First-principles data

compound & space group & case & functional & result & experimental value \\
\hline
Ba3Ga2O6 & I4/mmm & on the lattice of Sr3Ga2O6 & r2SCAN meta-GGA & calculated smallest direct gap 2.261 eV & - \\
KLiZnS2 & I-4m2 & - & r2SCAN meta-GGA & mean lattice thermal conductivity at 300 K 2.852 W/(m K); lattice thermal conductivity across the c axis at 300 K 3.641 W/(m K); lattice thermal conductivity along the c axis at 300 K 1.273 W/(m K); mean lattice thermal conductivity at 300 K with a single isotope of each element 2.901 W/(m K) & - \\
monoclinic HfO2 & P21/c & +2.25% shear strain between [001] and [010] & mBJ & calculated smallest direct gap 5.731 eV & unstrained HfO2 (monoclinic, P21/c): smallest direct gap 5.61 eV (powder, 300 K, diffuse reflectance) \\
MgZnSe2 & P3m1 & - & RPA@r2SCAN & energy relative to the P-4m2 structure 1.52 meV/atom & - \\